compound	symmetry	case	measured	method	volume per atom [A^3/atom]
monoclinic Ti3WSi3Ge	Pm	biaxial ε∥ = +1.2%, (001) plane	-	PBE	15.5
CdI2-type hafnium(IV) selenide	-	-	-	LDA	23.0
alpha-trisilicon tetranitride	-	biaxial ε∥ = +2%, (0001) plane	unstrained Si3N4 (P31c): volume 10.49 Å³/atom (diffraction)	PBEsol	10.9
trigonal ZnCdSSe	P3m1	-1.6% [0001] uniaxial strain	-	PET-OMat-S (machine-learned potential)	24.7
tetragonal Al2TiLa3O9	P4/mmm	biaxial ε∥ = +1%, (001) plane	-	PET-OMat-S (machine-learned potential)	11.7
cubic barium titanium oxide	Pm-3m	-	volume 13.61 Å³/atom (diffraction)	BLYP	13.6
trigonal WReS2Se2	P3m1	-	-	PBE+D3(BJ)	18.3
cubic Pb2ScSbO6	Fm-3m	biaxial ε∥ = +3%, (001) plane	-	PBEsol	13.8
hexagonal Bi3Zr5Sb	P63/mcm	-	-	LAK	24.6
Ga2PAs	Cm	-1.6% uniaxial strain along [001]	-	MACE-MPA-0 (machine-learned potential)	22.2
rhombohedral AlGa6P7	R3m	-	-	PBE	20.8
cubic copper (Cu)	Fm-3m	-	volume 11.50 Å³/atom (diffraction)	LDA	10.8